Calculated properties

UNI [P4/nmm] | rVV10 | magnetization M: 0.7 μ_B/atom
CoGaK$_2$O$_4$ [Pm, #6] | LC-ωPBE | magnetization M: 0.0 μ_B/atom
CdAg2VS4 [I-4] | r²SCAN+rVV10 | magnetization M: 0.1 μ_B/atom
tetrataenite (FeNi) | HSE03 (remark: doubtful: it relaxed to a cell whose proportions differ from the given one's by over 8%) | magnetization M: 2.1 μ_B/atom; vs observed: Fe0.5Ni0.5 (alloy, Fm-3m): saturation moment per atom 1.69 μB (experimental value quoted from Swartzendruber et al.)
AuFe [P4/nmm, #129] | DFT-LDA | magnetization M: 1.3 μ_B/atom
CrMn2Si [Fm-3m], on the lattice of WMn2Si | mBEEF (remark: doubtful) | magnetization M: 0.6 μ_B/atom
AlF$_5$Mn [Immm, #71], biaxially strained by +2.4% in the (100) plane, cell otherwise fixed | r2SCAN meta-GGA | magnetization M: 0.7 μ_B/atom
B2 MnNi, -1.6% axial strain in the [110] direction | r²SCAN+SOC | magnetization M: 2.4 μ_B/atom
TaMoCo4 [F-43m], on the lattice of HfMoCo4 | r2SCAN meta-GGA | magnetization M: 1.3 μ_B/atom
Ag$_2$CoNi$_3$ [P2/m, #10] | PBEsol+SOC | magnetization M: 0.6 μ_B/atom
AgCo$_2$Hf$_8$Mg [I4/mmm, #139] | DFT (PBEsol) | magnetization M: 0.1 μ_B/atom
CaMnSn [P4/nmm] | r²SCAN+rVV10 | magnetization M: 0.0 μ_B/atom
InPdTi [Cmcm, #63], in the HfPdIn lattice | AM05 | magnetization M: 0.1 μ_B/atom
Gd$_3$OSc [Pm-3m, #221], at 4.5 gigapascals | HSE06 hybrid DFT (remark: not the ground state) | magnetization M: 4.9 μ_B/atom
LuMn2Ge2 [Fmmm] | DFT (PBEsol) | magnetization M: 0.7 μ_B/atom
Ba$_2$IrNiO$_6$ [Fm-3m, #225], under biaxial strain of +3% in the (001) plane | DFT-LDA | magnetization M: 0.0 μ_B/atom
Al$_3$VZr$_2$ [R-3m, #166], +2.4% axial strain in the [0001] direction | r²SCAN+SOC | magnetization M: 0.2 μ_B/atom
CeAu₂Al [Fm-3m, #225], at the lattice parameters of CeAu₂In | DFT-LDA | magnetization M: 0.1 μ_B/atom
SnFe3Ge2 [P6/mmm], -1% uniaxial strain along [11-20] | r2SCAN meta-GGA | magnetization M: 1.1 μ_B/atom
Al$_3$Ni$_2$Y [P6/mmm, #191], in the YPd$_2$Al$_3$ lattice | LDA (VWN) | magnetization M: 0.0 μ_B/atom
L21 Co$_2$MnSn | DFT (PBEsol) | magnetization M: 1.3 μ_B/atom; vs observed: saturation moment per atom 1.27 μB (saturation magnetisation)
CoNiPt$_2$ [P2/m, #10], biaxially strained by +2.4% in the (001) plane, cell otherwise fixed | r2SCAN meta-GGA | magnetization M: 0.9 μ_B/atom
1T-MnSe2 [P-3m1], +2.25% biaxial strain in the (0001) plane | r²SCAN+rVV10+SOC | magnetization M: 1.0 μ_B/atom; vs observed: MnSe2 (P-3m1): saturation moment per atom 1.3 μB (monolayer, film, approximate, MBE-grown on GaSe-seeded GaAs)
F$_6$FeV [R-3, #148], under biaxial strain of +1% in the (0001) plane | optB88-vdW | magnetization M: 0.4 μ_B/atom